1. rhombohedral Al₆GaP₄As₃ [R3m, no. 160], under biaxial strain of -0.8% in the (0001) plane: DFT-HSE06 calculated E_gap 1.71 eV
2. orthorhombic ordered Cd₀.₇₅Zn₀.₂₅Te₀.₅Se₀.₅ [Fmm2, no. 42], ordered P1 structure with 67% unlike-atom pairs: Stillinger-Weber (force field) volume per atom 29.3 Å³ per atom
3. wurtzite GaSb [P63mc]: DFT-HSE06 calculated E_gap 0.57 eV; vs expt.: GaSb (P63mc): band gap = 0.84 eV (nanostructure, monochromated valence EELS onset)
4. orthorhombic Zr₄InBi [Cmmm, no. 65], under biaxial strain of +2% in the (100) plane: DFT-PBEsol DOS near EF (about ±0.2 eV) 0.783 states/eV per atom, ΔE vs. the undeformed cell 9.624 meV atom⁻¹, ⟨σ∥⟩ (tension positive) 3.384 GPa
5. triclinic C₂₀H₂₀F₆O₄PS₁₂ [P1̄, no. 2], 6 GPa: rVV10 (remark: without LO-TO splitting) ω_max(Γ) 3145 cm⁻¹
6. trigonal ordered In₀.₂₅Ga₀.₇₅Sb₀.₅As₀.₅ [P3m1, no. 156]: DFT-r2SCAN lattice constant a 4.237 Å, lattice constant c 14.05 Å, theoretical density 5.454 g/cm^3, nearest-neighbor distance averaged over all atoms 2.572 Å, smallest first-neighbour distance of antimony 2.617 Å, distance from Sb to its farthest first-shell neighbor 2.733 Å
7. rhombohedral TiNb₂Ru₄Al [R3̄m, no. 166]: DFT (LDA) DOS near EF (about ±0.2 eV) 0.441 states/eV per atom
8. tetragonal LiCd₂GaSe₄ [I4̄, no. 82]: DFT-PBEsol elastic Debye temperature θD 204.9 K
9. nickel (Ni), uniaxial [111] strain of -1.5%: TPSS DOS near EF (about ±0.2 eV) 1.517 states/eV per atom, average Fermi velocity 2.960 10⁵ m/s, spin polarisation near the Fermi level -78.83 %, maximum site-projected spin moment 0.647 μ_B, ΔE vs. the undeformed cell 2.963 meV atom⁻¹, stress along the uniaxial loading direction (positive for tension) -5.576 GPa; vs expt.: unstrained Ni (Fm-3m): ordered moment = 0.62 μB (for Ni, neutron scattering)
10. tetragonal LaRuVSi₂ [I4̄m2, no. 119]: DFT-PBEsol transverse sound velocity vt of the polycrystalline aggregate 2.490 km/s, elastic Debye temperature θD 321.8 K
11. tetragonal B₇NP₆ [I4̄m2, no. 119]: HSE12s calculated E_gap 1.28 eV
12. trigonal ZrNbC [P3̄m1, no. 164], 2.5 GPa: r2SCAN-L volume per atom 15.4 Å³ per atom
13. MgCr3VS8 [R3m]: DFT-r2SCAN maximum site-projected spin moment 2.959 μ_B
14. triclinic Ga₂SnSi₃O₁₁ [P1, no. 1], keeping the Al₂SnSi₃O₁₁ lattice: r2SCAN+D3(BJ) (remark: doubtful) hole effective mass (harmonic mean over directions) 7.155 m_e
15. hexagonal K₂NbVS₄ [P6̄m2, no. 187]: SevenNet-l3i5 (machine-learned potential) GH 32.02 GPa, isotropic Young's modulus in the Voigt–Reuss–Hill (VRH) scheme 81.09 GPa, C11 100.1 GPa, C12 41.29 GPa, C13 23.37 GPa, C33 146.6 GPa
16. hexagonal CdIn₂HfO₆ [P6̄m2, no. 187]: DFT-PBEsol volume per atom 13.8 Å³ per atom